Calculated properties

Sr2TiNbO6 (space group P4/mmm), +1.5% (001) biaxial strain | GGA-PBE | density of states within about 0.2 eV of the Fermi level 0.203 states/eV per atom
Nb4VC2N3 (space group Cm), -1% biaxial strain in the (001) plane | GGA-PBEsol | lattice constant a 10.14 Å | lattice constant b 3.055 Å | lattice constant c 7.565 Å | density 7.933 g/cm³ | mean distance to the nearest neighbour 2.118 Å | shortest distance from V to its first shell of neighbours 2.026 Å
Co2Al13Cd (space group Amm2) | RPBE | density of states within about 0.4 eV of the Fermi level 0.419 states/eV per atom
SnGeSi8 (space group R3m), +1.5% (0001) biaxial strain | HSE | calculated smallest direct gap 0.856 eV
DyNbS4 (space group I-4m2), 3 GPa | GGA-PBEsol | calculated band gap 0.00 eV
MnAl2O4 spinel (space group Fd-3m) | r²SCAN | largest spin moment on one atom 4.460 μB [observed: ordered moment = 3.58 μB (spinel, for Mn, 4.2 K, tetrahedral site, inversion 0.042, not corrected for inversion, neutron diffraction)]
Pt2Co2SiTi3 (space group Pm) | GGA-PBEsol | mean distance from the Ti site to its first shell of neighbours 2.599 Å
GaS, sheet | WC (remark: without LO-TO splitting) | highest zone-center phonon frequency 365 cm⁻¹
Sr2BiTaO6 (space group I4/m) | LAK (remark: doubtful: it includes the strain energy of another functional's geometry) | formation energy -2.82 eV per atom
Nb4AsP3 (space group P1) | HSEsol | calculated band gap 0.00 eV
D022 titanium trialuminide | GGA-PBE (remark: without LO-TO splitting) | highest zone-center phonon frequency 342 cm⁻¹
L12-ordered Fe3Pt, -1% (001) biaxial strain | EAM (force field) | energy relative to the unstrained cell 0.511 meV/atom | mean in-plane stress, positive in tension -0.760 GPa
Al3AsSb2 (space group I-4m2) | GGA-PBEsol | hole mass (harmonic mean over directions) 0.179 m_e | shear modulus (Hill average) 31.34 GPa | Young's modulus (Hill average) 79.83 GPa | elastic constant C11 107.0 GPa | elastic constant C12 25.66 GPa
copper(I) gallium oxide (space group R3m), +2.4% (10-10) biaxial strain | SevenNet-l3i5 (machine-learned potential) | volume 12.6 Å³ per atom [observed: unstrained CuGaO2 (R-3m): volume = 11.32 Å³/atom (diffraction)]
rock-salt CdTe (space group Fm-3m) | GGA-PBEsol | lattice constant a 6.003 Å | density 7.369 g/cm³ | mean distance to the nearest neighbour 3.002 Å [observed: CdTe (F-43m): density = 5.849 g/cm³]
HfZr (space group P-6m2) | PBE+SOC | density of states within about 0.2 eV of the Fermi level 0.917 states/eV per atom | mean Fermi velocity 3.035 10⁵ m/s
Pb4SnSe5 (space group I4/mmm) | PET-OMAD-S (machine-learned potential) | shear modulus (Hill average) 21.72 GPa | Young's modulus (Hill average) 56.66 GPa | elastic constant C11 77.25 GPa | elastic constant C12 57.24 GPa | elastic constant C13 10.02 GPa | elastic constant C33 124.9 GPa
marcasite-type RuAs2 (space group Pnnm), at 16 GPa | GGA-PBEsol | lowest optical phonon at the zone centre (negative if imaginary) 133.2 cm⁻¹
MnP-type nickel monosilicide, -1.6% (001) biaxial strain | DFT-LDA | density of states within about 0.2 eV of the Fermi level 0.282 states/eV per atom
KLaTe2 (space group R-3m) | LAK | calculated smallest direct gap 2.579 eV
willemite-II trisilicon tetranitride, -0.5% (111) biaxial strain | GFN1-xTB (tight binding) | volume 10.4 Å³ per atom [observed: unstrained Si3N4 (P63/m): volume = 10.42 Å³/atom (diffraction)]
δ-AuSn (space group P63/mmc) | GGA-PBE | density of states within about 0.2 eV of the Fermi level 0.341 states/eV per atom | mean Fermi velocity 11.35 10⁵ m/s | shear modulus (Hill average) 20.37 GPa | Young's modulus (Hill average) 55.95 GPa | elastic constant C11 91.52 GPa | elastic constant C12 66.44 GPa [observed: Young's modulus = 87 GPa (δ, bulk specimen, nanoindentation)]
Bi3Se4, sheet | GGA-PBE | lattice constant a 4.348 Å | mean distance to the nearest neighbour 2.929 Å | height between the outermost atoms 10.10 Å
Cd3ZnSe4 (space group Pm), +0.8% [100] uniaxial strain | DFT-LDA | hole mass (harmonic mean over directions) 0.153 m_e | energy relative to the unstrained cell 0.380 meV/atom | uniaxial stress, positive in tension 0.596 GPa
rock-salt scandium monobismuthide (space group Fm-3m), +1% [111] uniaxial strain | GGA-PBE | lowest optical phonon at the zone centre (negative if imaginary) 178.3 cm⁻¹
titanium monosilicide (space group Cmmm), -2.4% (100) biaxial strain | GGA-PBE | lowest optical phonon at the zone centre (negative if imaginary) 156.8 cm⁻¹
TaMn3Zn4 (space group Cmmm), +0.75% biaxial strain in the (100) plane | GGA-PBEsol | density of states within about 0.2 eV of the Fermi level 0.632 states/eV per atom | spin polarisation near the Fermi level -16.52 % | largest spin moment on one atom 2.859 μB | energy relative to the unstrained cell 0.363 meV/atom | mean in-plane stress, positive in tension 0.563 GPa
LaScTa2O8 (space group Cm) | GGA-PBE | formation energy -3.14 eV per atom
HfNb2CrC4 (space group R3m) | DFT-LDA | net magnetic moment 0.20 μB per atom
TaMoN2 (space group P-6) | MACE-MPA-0 (machine-learned potential) | bulk modulus 269 GPa
pre-perovskite PbTiO3 (space group I4/m), +3.6% biaxial strain in the (001) plane | SevenNet-l3i5 (machine-learned potential) | energy relative to the unstrained cell 7.520 meV/atom | mean in-plane stress, positive in tension 1.938 GPa
MnCuSb (space group F-43m), on the lattice of MnPtSb | r²SCAN | bulk modulus 61 GPa [observed: unstrained MnCuSb (F-43m): bulk modulus = 58.2 GPa (powder, synchrotron XRD in a diamond anvil cell)]